Simulation summary

Calculations on ordered Mg0.5Hg0.25Zn0.25O (space group P4mm, No. 99) (ordered P4mm structure with 29% unlike-atom pairs) with MACE-MPA-0 (machine-learned potential) yield a mean atomic volume of 11.8 Å^3/atom. Calculations on wurtzite InAs (space group P63mc) with optB86b-vdW yield a mean atomic volume of 29.0 Å^3/atom. In the lab, InAs (F-43m) shows a volume of 27.79 Å³/atom (diffraction). With SevenNet-0 (machine-learned potential), we obtain for Mo2Ru3 (space group R-3m, No. 166) (biaxially strained by +1% in the (10-10) plane) a mean atomic volume of 14.8 Å^3/atom. With PET-OMat-S (machine-learned potential), we obtain for γ-SnF2 a mean atomic volume of 19.4 Å^3/atom. When SnF2 (P212121) is measured, the volume is 18.11 Å³/atom (diffraction). With PBE, we obtain for Ca3Zr3Sn2C2 (space group P-4m2, No. 115) (biaxially strained by -0.5% in the (100) plane) a mean atomic volume of 21.3 Å^3/atom. With MACE-MPA-0+D3(BJ) (machine-learned potential), we obtain for ScTaO4 (space group Cmc2_1, No. 36) (at p = 12 GPa) a mean atomic volume of 11.7 Å^3/atom. Calculations on InGa3Se3S (space group P3m1) (at 6 GPa) with rev-vdW-DF2 yield a mean atomic volume of 22.1 Å^3/atom. Calculations on Sn2CSi (space group P3m1) with PBE yield a mean atomic volume of 21.9 Å^3/atom. With PBE+D3(BJ), we obtain for LiH2N (space group Fddd) a mean atomic volume of 7.4 Å^3/atom. In experiments on LiH2N (I-4), the volume is 8.13 Å³/atom (diffraction). Calculations on ordered PbCl0.4Br1.6 (space group P4/n, No. 85) with PBE yield a mean atomic volume of 32.1 Å^3/atom. Calculations on FeMn2CSn (space group P4/mmm, No. 123) with PBE yield a mean atomic volume of 11.7 Å^3/atom. With PBEsol, we obtain for Ga4NAs2Sb (space group Pmm2, No. 25) a mean atomic volume of 20.5 Å^3/atom. Calculations on ScNbNi2 (space group Pm, No. 6) (uniaxial strain ∥ [001]: +1.5%) with MACE-MPA-0 (machine-learned potential) yield a mean atomic volume of 15.4 Å^3/atom. Calculations on ordered Cd0.5Hg0.5BeS2 (space group P3m1, No. 156) with PET-OMat-S (machine-learned potential) yield a mean atomic volume of 20.1 Å^3/atom. With PET-MAD-S 1.6 (machine-learned potential), we obtain for In3Ga3As5Sb (space group Cm) (+2.25% uniaxial strain along [010]) a mean atomic volume of 26.8 Å^3/atom. Calculations on CuIn2 (space group P-3m1) (at 1 GPa) with RPBE yield a mean atomic volume of 21.7 Å^3/atom.